Calculations on LaH2F (space group P6/mmm) (ε_[11-20] = -0.8%, uniaxial) with PBEsol yield a frequency of the lowest Γ-point optical mode (negative values denote imaginary frequencies) of 41.07 1/cm. Calculations on orthorhombic silicon diselenide (+1.5% biaxial strain parallel to (001)) with CHGNet 0.3.0+D3(BJ) (machine-learned potential) (remark: without LO-TO splitting) yield a maximum zone-center phonon frequency (no LO-TO splitting) of 402 1/cm. Measurements on unstrained SiSe2 (bulk chain structure of edge-sharing tetrahedra, Ibam) find a highest zone-centre phonon of 515 cm⁻¹ (Raman).